- La4Co2Sn5 (C2/m): r2SCAN (remark: metallic, and in good metals electrons carry most of the heat) Pugh ratio (K/G) 1.69, vl 3.91 km s⁻¹, transverse sound velocity 2.25 km s⁻¹, vm 2.50 km s⁻¹, T_Debye 249 K, glass limit of κ_lat 0.52 W/m-K
- triclinic VBa4N4 (P-1): r2SCAN Pugh ratio (K/G) 2.08, vl 3.41 km s⁻¹, transverse sound velocity 1.85 km s⁻¹, vm 2.06 km s⁻¹, T_Debye 216 K, glass limit of κ_lat 0.49 W/m-K
- monoclinic MnCu3Se2S2 (C2): r2SCAN (remark: metallic, and in good metals electrons carry most of the heat) Pugh ratio (K/G) 4.55, vl 4.30 km s⁻¹, transverse sound velocity 1.77 km s⁻¹, vm 2.01 km s⁻¹, T_Debye 223 K, glass limit of κ_lat 0.61 W/m-K
- triclinic C6H8F5NS (P-1): r²SCAN+rVV10 Pugh ratio (K/G) 2.45, vl 3.45 km s⁻¹, transverse sound velocity 1.78 km s⁻¹, vm 1.99 km s⁻¹, T_Debye 277 K, glass limit of κ_lat 0.85 W/m-K
- SrAl4O7 (C2/c): r2SCAN Pugh ratio (K/G) 2.15, vl 7.52 km s⁻¹, transverse sound velocity 4.03 km s⁻¹, vm 4.50 km s⁻¹, T_Debye 568 K, glass limit of κ_lat 1.6 W/m-K
- orthorhombic Cu2GeTeS2 (Imm2): r2SCAN Pugh ratio (K/G) 2.15, vl 4.70 km s⁻¹, transverse sound velocity 2.52 km s⁻¹, vm 2.81 km s⁻¹, T_Debye 304 K, glass limit of κ_lat 0.72 W/m-K
- rhombohedral WMn3O6 (R-3): r²SCAN+U Pugh ratio (K/G) 2.78, vl 5.74 km s⁻¹, transverse sound velocity 2.83 km s⁻¹, vm 3.18 km s⁻¹, T_Debye 414 K, glass limit of κ_lat 1.2 W/m-K
- Cu2ZrTeSe2 (C2/m): r2SCAN Pugh ratio (K/G) 2.01, vl 3.44 km s⁻¹, transverse sound velocity 1.88 km s⁻¹, vm 2.10 km s⁻¹, T_Debye 218 K, glass limit of κ_lat 0.49 W/m-K
- orthorhombic bromine (Cmce): r²SCAN+rVV10 Pugh ratio (K/G) 1.60, vl 2.51 km s⁻¹, transverse sound velocity 1.46 km s⁻¹, vm 1.62 km s⁻¹, T_Debye 155 K, glass limit of κ_lat 0.31 W/m-K; vs expt.: Debye temperature 111 K (solid, 0 to 20 K, calorimetric)
- orthorhombic In5Rh2La (Immm): r2SCAN (remark: metallic, and in good metals electrons carry most of the heat) Pugh ratio (K/G) 3.23, vl 3.70 km s⁻¹, transverse sound velocity 1.73 km s⁻¹, vm 1.95 km s⁻¹, T_Debye 205 K, glass limit of κ_lat 0.50 W/m-K
- orthorhombic Ni5GeP2 (Immm): r2SCAN (remark: metallic, and in good metals electrons carry most of the heat) Pugh ratio (K/G) 3.14, vl 5.83 km s⁻¹, transverse sound velocity 2.76 km s⁻¹, vm 3.10 km s⁻¹, T_Debye 406 K, glass limit of κ_lat 1.2 W/m-K
- orthorhombic LaB2O4F (Pbca): r2SCAN Pugh ratio (K/G) 2.38, vl 5.61 km s⁻¹, transverse sound velocity 2.91 km s⁻¹, vm 3.25 km s⁻¹, T_Debye 424 K, glass limit of κ_lat 1.2 W/m-K
- Sr2PdAuGa4 (Amm2): r2SCAN (remark: metallic, and in good metals electrons carry most of the heat) Pugh ratio (K/G) 2.23, vl 3.52 km s⁻¹, transverse sound velocity 1.86 km s⁻¹, vm 2.08 km s⁻¹, T_Debye 221 K, glass limit of κ_lat 0.51 W/m-K
- orthorhombic SnInSr4N2 (Amm2): r²SCAN+rVV10 (remark: metallic, and in good metals electrons carry most of the heat) Pugh ratio (K/G) 1.57, vl 4.07 km s⁻¹, transverse sound velocity 2.39 km s⁻¹, vm 2.65 km s⁻¹, T_Debye 269 K, glass limit of κ_lat 0.57 W/m-K
- rhombohedral ordered Ga0.5Al0.5As0.5P0.5 (R3m): r2SCAN Pugh ratio (K/G) 1.61, vl 6.15 km s⁻¹, transverse sound velocity 3.58 km s⁻¹, vm 3.98 km s⁻¹, T_Debye 425 K, glass limit of κ_lat 0.96 W/m-K
- cubic AuPtNb6 (Pm-3): r2SCAN (remark: metallic, and in good metals electrons carry most of the heat) Pugh ratio (K/G) 2.53, vl 5.28 km s⁻¹, transverse sound velocity 2.69 km s⁻¹, vm 3.01 km s⁻¹, T_Debye 345 K, glass limit of κ_lat 0.88 W/m-K
- tetragonal Zr2HfAs2 (P4/mbm): r2SCAN (remark: metallic, and in good metals electrons carry most of the heat) Pugh ratio (K/G) 1.92, vl 5.12 km s⁻¹, transverse sound velocity 2.84 km s⁻¹, vm 3.16 km s⁻¹, T_Debye 352 K, glass limit of κ_lat 0.84 W/m-K
- tetrachloromethane-III: r²SCAN+rVV10 Pugh ratio (K/G) 1.64, vl 2.71 km s⁻¹, transverse sound velocity 1.57 km s⁻¹, vm 1.74 km s⁻¹, T_Debye 180 K, glass limit of κ_lat 0.39 W/m-K; vs expt.: CCl4 (C2/c): Debye temperature 175 K (counting all five atoms of each molecule, from the heat capacity's T³ term, on a sample frozen in place)
- Ba2SrSn2Sb4 (C2/m): r²SCAN+rVV10 (remark: metallic, and in good metals electrons carry most of the heat) Pugh ratio (K/G) 2.24, vl 2.87 km s⁻¹, transverse sound velocity 1.52 km s⁻¹, vm 1.70 km s⁻¹, T_Debye 154 K, glass limit of κ_lat 0.31 W/m-K
- tetragonal Nb4TaBa2O9 (P4/mmm): r2SCAN (remark: metallic, and in good metals electrons carry most of the heat) Pugh ratio (K/G) 1.65, vl 6.82 km s⁻¹, transverse sound velocity 3.95 km s⁻¹, vm 4.38 km s⁻¹, T_Debye 550 K, glass limit of κ_lat 1.5 W/m-K
- monoclinic Cu3CaP2 (C2/m): r2SCAN (remark: metallic, and in good metals electrons carry most of the heat) Pugh ratio (K/G) 1.92, vl 5.62 km s⁻¹, transverse sound velocity 3.12 km s⁻¹, vm 3.47 km s⁻¹, T_Debye 419 K, glass limit of κ_lat 1.1 W/m-K
- tetragonal GaMg3Sr4 (P4/mmm): r2SCAN (remark: metallic, and in good metals electrons carry most of the heat) Pugh ratio (K/G) 1.52, vl 3.85 km s⁻¹, transverse sound velocity 2.28 km s⁻¹, vm 2.53 km s⁻¹, T_Debye 231 K, glass limit of κ_lat 0.44 W/m-K
- orthorhombic Pt3Ir3Zr2 (Pmmm): r2SCAN (remark: metallic, and in good metals electrons carry most of the heat) Pugh ratio (K/G) 1.83, vl 5.11 km s⁻¹, transverse sound velocity 2.88 km s⁻¹, vm 3.20 km s⁻¹, T_Debye 380 K, glass limit of κ_lat 0.96 W/m-K
- rhombohedral BiLa2Te (R-3m): r²SCAN+rVV10 (remark: metallic, and in good metals electrons carry most of the heat) Pugh ratio (K/G) 1.87, vl 3.65 km s⁻¹, transverse sound velocity 2.04 km s⁻¹, vm 2.27 km s⁻¹, T_Debye 207 K, glass limit of κ_lat 0.40 W/m-K